DFT results

Experiment gives TlTaS3 (Pnma) a band gap of 0.78 eV (chain structure of edge-sharing double octahedra, powder, optical measurement). mBJ gives TlTaS3 (Pnma) (on the r2SCAN structure) a calculated lowest direct bandgap of 0.85 eV. G0W0@PBE gives Pb3O4 (P42/mbc) (on the r2SCAN structure) a calculated lowest direct bandgap of 2.36 eV. In experiments on CsCuS6 (P-1), the band gap is 2.2 eV. PBE0 gives CsCuS6 (P-1) a calculated lowest direct bandgap of 3.16 eV. r²SCAN-L gives beta-GeS₂ a calculated lowest direct bandgap of 2.51 eV. In the lab, AuTeI (P21/c) shows an optical gap of 0.9 eV (approximate value, spectral reflectance). r²SCANh gives AuTeI (P2₁/c) a calculated lowest direct bandgap of 1.63 eV. PBE0 gives scheelite-type KIO₄ a calculated lowest direct bandgap of 5.37 eV. When Cu2MgSiS4 (Pmn21) is measured, the band gap is 3.2 eV (powder, UV/Vis/NIR diffuse reflectance). rVV10 gives wurtz-stannite Cu₂MgSiS₄ a calculated lowest direct bandgap of 1.44 eV. revTPSS gives NASICON-type RbTi₂(PO₄)₃ a calculated lowest direct bandgap of 2.91 eV. HSE06+D3 predicts that RbBO2 (R-3c) has a calculated lowest direct bandgap of 5.85 eV. Measurements on LiZnN (F-43m) find a band gap of 1.91 eV (at an unstated temperature). HSE06 predicts that LiZnN (F-43m) (on the r2SCAN structure) has a calculated lowest direct bandgap of 1.90 eV. When CsCdInTe3 (C2/c) is measured, the band gap is 1.78 eV (monoclinic). r²SCANh gives CsCdInTe3 (C2/c) (on the r2SCAN+rVV10 structure) a calculated lowest direct bandgap of 2.25 eV. Experimentally, LaCuOS (P4/nmm) has a band gap of 3.1 eV. LC-ωPBE gives LaCuOS (P4/nmm) (geometry: r2SCAN) a calculated lowest direct bandgap of 7.71 eV. In experiments on Bi2Te3 (R-3m), the smallest direct gap is 0.18 eV. QSGW predicts that tellurobismuthite (Bi₂Te₃) (structure relaxed with r2SCAN+rVV10) has a calculated lowest direct bandgap of 0.95 eV. HSE06+D3 predicts that ZnCr2O4 (Fd-3m) has a calculated lowest direct bandgap of 4.62 eV. HSE06 predicts that Pb₃Bi(PO₄)₃ (Cc) has a calculated lowest direct bandgap of 5.13 eV. Experiment gives Sr2CaWO6 (P21/c) a band gap of 3.51 eV (double perovskite, powder, optical gap quoted from earlier work). G0W0@r²SCAN gives Sr₂CaWO₆ (P2₁/c) (geometry: r2SCAN) a calculated lowest direct bandgap of 5.27 eV.